| Compound | Symmetry | System | Method | IP [eV] | lab value |
|---|---|---|---|---|---|
| tetragonal SnHgRb2Te4 | No. 121 | (110) facet | r²SCAN | 3.43 | - |
| orthorhombic CaH2 | - | (102) facet | r²SCAN | 5.36 | - |
| trigonal Zn2CaP2 | No. 164 | (10-11) facet | r²SCAN | 4.01 | Zn2CaP2 (P-3m1): ionisation energy 5 eV (powder, photoelectron yield spectroscopy) |
| rhombohedral YTlS2 | No. 166 | (0001) facet | r²SCAN+rVV10 | 4.50 | - |